PBE gives rock-salt ScAs [Fm-3m] (+1.2% biaxial strain in the (001) plane) a density of states within about 0.2 eV of the Fermi level of 0.136 states/eV per atom, a Drude plasma energy (mean over directions) of 2.994 eV, a Drude plasma energy (in the basal plane) of 2.963 eV, a Drude plasma energy (along c) of 3.054 eV, a resistivity times mean free path, ρλ (mean over directions) of 40.12 10⁻¹⁶ Ω m² and a resistivity times mean free path, ρλ (in the basal plane) of 40.78 10⁻¹⁶ Ω m².
r2SCAN+D3(BJ) gives trigonal CaCd2P2 [P-3m1] a volume of 22.0 Å³ per atom. As measured, it has a volume of 22.28 Å³/atom (diffraction).